DFT (LDA) gives Tl3AsSe3 (thallium arsenic selenide) in R3m an average volume per atom of 26.9 Å^3/atom. Experimentally, it has a volume of 28.50 Å³/atom (diffraction). rev-vdW-DF2 predicts that Sb4As2Te3Se in Cm has an average volume per atom of 29.0 Å^3/atom. rev-vdW-DF2 predicts that VSe2H in R3m has an average volume per atom of 15.0 Å^3/atom. DFT-PBEsol gives CuBC4N4 (copper(I) tetracyanoborate) in P-43m an average volume per atom of 15.5 Å^3/atom.